According to TPSS, ordered Hf₀.₅Ti₀.₅N (No. 187) (remark: doubtful) has a mean Fermi velocity of 4.099 10⁵ m/s.

At the r²SCAN level, InHgEu₂ (No. 225) shows a mean Fermi velocity of 2.372 10⁵ m/s and a largest spin moment on one atom of 6.517 μB.

At the PBE level, NiPdCoFe (No. 47) (biaxially strained by -1.5% in the (100) plane) (remark: doubtful) shows a mean Fermi velocity of 3.598 10⁵ m/s.

According to LDA, body-centered cubic gold has a mean Fermi velocity of 14.35 10⁵ m/s, an elastic constant C11 of 183.0 GPa, an elastic constant C12 of 193.8 GPa and an elastic constant C44 of 75.48 GPa.

According to PBEsol, AgPt₃ (No. 65) (under uniaxial strain of -1% in the [001] direction) (remark: doubtful) has a mean Fermi velocity of 4.644 10⁵ m/s.

According to vdW-DF-cx, InGaSe2 (P4/mmm) (+4.5% biaxial strain in the (001) plane) (remark: doubtful) has a mean Fermi velocity of 7.534 10⁵ m/s and an energy relative to the unstrained cell of 22.52 meV/atom.

According to PBE, Cu3Au-type InAg₃ has a mean Fermi velocity of 11.82 10⁵ m/s, a shear modulus (Hill average) of 20.59 GPa, a Young's modulus (Hill average) of 56.91 GPa, an elastic constant C11 of 92.45 GPa, an elastic constant C12 of 74.09 GPa and an elastic constant C44 of 35.05 GPa. Experiment gives InAg3 (alloy, P63/mmc) a Young's modulus of 82.3 GPa (303 K, nanoindentation).

According to PBEsol, MnCoTe₂ (No. 164) has a mean Fermi velocity of 3.221 10⁵ m/s and a largest spin moment on one atom of 3.222 μB.

According to PBEsol, ordered CeTe₀.₅S₀.₅ (No. 123) (biaxially strained by -1% in the (100) plane) has a mean Fermi velocity of 1.029 10⁵ m/s, a largest spin moment on one atom of 0.644 μB, an energy relative to the unstrained cell of 2.155 meV/atom and a mean in-plane stress, positive in tension of -1.360 GPa.

At the r2SCAN+rVV10 level, vanadium(IV) telluride (VTe₂) (No. 164) shows a mean Fermi velocity of 2.163 10⁵ m/s and a largest spin moment on one atom of 1.596 μB.

According to PBE, manganous sulfide (MnS) (No. 194) (remark: not the ground state; doubtful) has a mean Fermi velocity of 3.181 10⁵ m/s.

According to WC, PdCd3 (Pm-3m) (remark: doubtful) has a mean Fermi velocity of 12.20 10⁵ m/s.